Simulation summary

BiSbO4 (Cmmm), +2.4% uniaxial strain along [010] by GGA-PBE → calculated min. direct gap 1.899 eV
LaMnRuSi₂ (No. 119) by r²SCAN → electronic DOS in a window of about ±0.2 eV centered on the Fermi energy 0.310 states/eV per atom, spin polarization ratio near the Fermi energy 28.07 %, largest local spin magnetic moment μ_spin 3.111 μB
Hg₃In₂S₆ (No. 156) by vdW-DF2 → average volume per atom 28.5 A^3/atom
perovskite lutetium nickelate (No. 62) by r²SCAN → largest local spin magnetic moment μ_spin 0.960 μB; vs measured: ordered moment 1.4 μB (for Ni, the larger of two Ni sites' moments, at 2 K, by neutron diffraction, on a powder)
InGaN2 (P-4m2) by LDA → calculated min. direct gap 0.390 eV; vs measured: In0.5Ga0.5N (alloy, wurtzite, P63mc): band gap 1.75 eV (film, 295 K, optical absorption)
Hf₂ZrCN₂ (No. 5), ordered C2 structure by RPBE → electronic DOS in a window of about ±0.4 eV centered on the Fermi energy 0.247 states/eV per atom
VNbO₂Se₂ (No. 65) by HSE → largest local spin magnetic moment μ_spin 1.921 μB
WMoS4 (Pmma), at 1 GPa by HSE → calculated min. direct gap 2.006 eV; vs measured: Mo0.5W0.5S2 (alloy, P63/mmc) at ambient pressure: smallest direct gap 1.86 eV (300 K, A exciton transition energy, exciton binding not added)
SiO₂ (silica) (No. 139), biaxially strained by +1.5% in the (001) plane by HSE06@PBE → calculated min. direct gap 7.101 eV; vs measured: unstrained SiO2 (P42/mnm): optical gap 8.75 eV (single crystal, 290 K, optical absorption threshold)
ThPt (Cmcm) by MACE-MPA-0 (machine-learned potential) → average volume per atom 24.6 A^3/atom
WMoN2 (P3m1), +1.2% biaxial strain in the (0001) plane by GGA-PBE → average volume per atom 12.0 A^3/atom
NbMoN₂ (No. 174) by PET-OMat-S (machine-learned potential) → bulk modulus B0 296 GPa
W3Si (P42/nbc) by r²SCAN → average volume per atom 14.9 A^3/atom
Hf₅C₂N₃ (No. 12), biaxially strained by -3% in the (001) plane by GGA-PBE → a-axis lattice constant 10.43 Å, b-axis lattice constant 3.145 Å, cell length c 8.016 Å, density 13.84 g/cm³, mean nearest-neighbor separation 2.231 Å, minimum distance from C to its nearest neighbors 2.224 Å
zinc-blende SiGe (F-43m) by GW (G₀W₀@PBEsol) → calculated min. direct gap 2.554 eV
SnF2Br2 (Cmmm), -1.2% biaxial strain in the (010) plane by GLLB-SC → me* 0.46 m_0
wurtzite ZnO (P63mc), +1.5% biaxial strain in the (0001) plane by SevenNet-0 (machine-learned potential) → average volume per atom 12.6 A^3/atom; vs measured: unstrained ZnO (P63mc): volume 11.80 Å³/atom (diffraction)
CSi7 (R3m) by GGA-PBEsol → lowest optical-branch frequency at the BZ center (negative for an imaginary mode) 87.30 1/cm
Cu₈O₃S (No. 111), +1% axial strain in the [110] direction by GGA-PBEsol → reciprocal of the direction-averaged inverse hole effective mass 0.340 m_0, elastic strain energy -0.013 meV per atom, stress along the uniaxial loading direction (positive for tension) -0.007 GPa
IrCo4Al7 (Pmmm), -1% biaxial strain in the (001) plane by GGA-PBE → average volume per atom 14.7 A^3/atom
NiTe (nickel(II) telluride), sheet, strained +2.4% along both in-plane axes by r²SCAN → work function 4.54 eV
SiSbAsO7 (P63), at 5 GPa by GGA-PBE → average volume per atom 13.4 A^3/atom
glaserite K₃NaS₂O₈, biaxially strained by -1.2% in the (101̄0) plane by GGA-PBEsol → lowest optical-branch frequency at the BZ center (negative for an imaginary mode) 40.58 1/cm, average high-frequency dielectric constant 2.389, long-wavelength refractive index n∞ averaged over polarisation directions 1.546; vs measured: unstrained K3NaS2O8 (glaserite, P-3m1): refractive index 1.491 (at 589 nm, in the basal plane)
Ti₂GaAl (No. 65) by GGA-PBE → electronic DOS in a window of about ±0.2 eV centered on the Fermi energy 0.824 states/eV per atom, average vF 3.292 10⁵ m/s, VRH shear modulus G 67.38 GPa, Hill Young's modulus EH 169.0 GPa, Poisson's ratio (Voigt–Reuss–Hill average) 0.254, longitudinal acoustic velocity (polycrystalline average) 6.402 km s⁻¹
Zr3Sn3N8 (R3) by HSE06@PBE → calculated min. direct gap 2.098 eV
Cd₇S₄Se₃ (No. 160) by optB88-vdW → calculated min. direct gap 0.621 eV
Y₅Si₃C (No. 193) by GGA-PBE → a-axis lattice constant 8.463 Å, cell length c 6.414 Å, density 4.514 g/cm³, mean nearest-neighbor separation 2.774 Å, minimum distance from Si to its nearest neighbors 3.005 Å, maximum distance from Si to its first-shell neighbors 3.110 Å
Zr₂S₂TeSe (No. 156) by HSE → calculated bandgap 0.00 eV
ZnP2O6 (Cc), -1% uniaxial strain along [100] by GGA-PBEsol → reciprocal of the direction-averaged inverse hole effective mass 4.342 m_0, elastic strain energy 0.441 meV per atom, stress along the uniaxial loading direction (positive for tension) -0.706 GPa
HfWCN (P3m1) by PET-OMAD-S (machine-learned potential) → average volume per atom 11.0 A^3/atom
Ti₃IrSi₄ (No. 6) by LDA → electronic DOS in a window of about ±0.2 eV centered on the Fermi energy 0.551 states/eV per atom
Cd₃ZnTe₂Se₂ (No. 6), biaxially strained by -1.5% in the (001) plane by HSE → calculated min. direct gap 1.363 eV